Simulation summary

crystal	symmetry	system	measured	method	remark	result
Mo2SbP	No. 31	-	-	WC	-	DOS within ~0.2 eV of EF 0.573 states/eV per atom
HfMoSi2C4	No. 156	-	-	MS-PBEl	-	mean atomic volume 12 Å³/atom
Ag2HgCl2Br2	No. 5	+2.25% [001]/[010] shear strain	-	HSE06	-	calculated band-gap energy 2.6 eV
Ga4TeS3	P3m1	-2.25% biaxial strain in the (0001) plane	-	vdW-DF2	-	mean atomic volume 26 Å³/atom
K2TeBr4I2	No. 87	-	-	PBEsol	-	mean atomic volume 36 Å³/atom
SiP	R3m	-	SiP (Cmc21): volume 20.64 Å³/atom (293 K, diffraction)	r²SCAN+rVV10	-	mean atomic volume 21 Å³/atom
Ca2CuO2Br	No. 166	-	-	PET-OMAD-S+D3(BJ) (machine-learned potential)	-	modulus of rigidity (Hill average) 29.65 GPa; Young's modulus (Voigt–Reuss–Hill average) 77.55 GPa; C11 110.4 GPa; C12 49.10 GPa; C13 41.67 GPa; C33 118.6 GPa
GeSb2S4	R-3m	-2% biaxial strain in the (0001) plane	-	rVV10	-	lowest zone-center optical phonon frequency (negative if imaginary) 39.20 1/cm
K5H3F2	C2/m	-	-	PBEsol	-	Debye characteristic temperature from elastic data 321.2 K
Li2HgSe2	I4/mmm	-	-	r2SCAN	-	ΔHf -0.8 eV per atom
ScPd5P	No. 123	-	-	HSE06	-	ΔHf -1.0 eV per atom
HfZr3Ga4	No. 8	-	-	HSE06	-	DOS within ~0.2 eV of EF 0.461 states/eV per atom
Ti3Cu4	I4/mmm	-1% biaxial strain in the (001) plane	-	PBEsol	-	lowest zone-center optical phonon frequency (negative if imaginary) 117.4 1/cm
NaSnGaF6	No. 149	-	-	HSE06	-	me* 0.65 m₀
Hf2WB2	No. 127	-	-	revTPSS	-	mean atomic volume 13 Å³/atom
SnS2 (tin disulfide)	No. 166	biaxially strained by -0.8% in the (0001) plane	-	rVV10	-	E(ε) − E(0) 1.284 meV atom⁻¹; average in-plane stress (tensile positive) -1.103 GPa
cubic perovskite CsHgF3	-	-	volume 19.09 Å³/atom (diffraction)	PBEsol+D3(BJ)	-	mean atomic volume 18 Å³/atom
TiAlO3	No. 148	biaxially strained by +1% in the (0001) plane	-	r²SCAN+D3(BJ)-ATM	-	calculated band-gap energy 0.0 eV
Rb2CdF2I2	I4/mmm	-1.5% biaxial strain in the (001) plane, other dimensions held	-	HSE06	-	calculated Eg (direct) 3.647 eV
In3AlAs3Sb	No. 25	-	-	N12-SX	-	calculated band-gap energy 0.6 eV
Y2InGa	No. 38	-	-	MS1	-	ΔHf -0.7 eV per atom
K3LuNb2O8	No. 164	-	-	PBEsol	-	bulk modulus B 44 GPa
CsNaPdH2	I4mm	-0.75% biaxial strain in the (001) plane	-	r2SCAN	-	εzz (z normal to the (001) plane) 0.302 %
InSnTe	No. 166	-	-	r²SCAN+rVV10	-	lattice parameter along the a axis 4.450 Å; lattice parameter c 37.62 Å; mass density 5.577 g/cm³; mean distance to the closest neighbouring atom 2.812 Å
Rb3Al2GaBi3H3	R3	+3% uniaxial strain along [1-100]	-	HSE06	-	calculated Eg (direct) 0.662 eV; E(ε) − E(0) 3.711 meV atom⁻¹; σ_uniaxial (tensile > 0) 1.394 GPa
WRu3In2	No. 123	-	-	PBEsol	-	C33 276.0 GPa; C44 110.2 GPa; ν_VRH 0.344; aggregate compressional wave velocity VP 4.974 km s⁻¹; transverse acoustic velocity vT in polycrystalline form 2.426 km s⁻¹; Debye characteristic temperature from elastic data 324.3 K
BaO2 (barium peroxide)	No. 71	-	-	r²SCAN+D3(BJ)-ATM	-	frequency of the highest optical mode at Γ in the computed cell 874.2 1/cm
TiSn3S6Te2	No. 156	-	-	HSE06+D3(BJ)	without LO-TO splitting	top zone-centre optical mode 368 1/cm
Pt2InF8	No. 12	-	-	r2SCAN	-	DOS within ~0.4 eV of EF 0.230 states/eV per atom
HfTi2	No. 189	-	-	PBEsol+DMFT	-	largest long-lived d-shell local moment in the paramagnetic state 0.158 μ_B; largest instantaneous d-shell moment m_inst 1.662 μ_B; quasiparticle mass renormalization 1.168
TiPtAu	No. 129	-	-	PBEsol	-	ΔHf -0.7 eV per atom
ScZrTi2Bi2	No. 107	-	-	LAK	-	DOS within ~0.2 eV of EF 0.741 states/eV per atom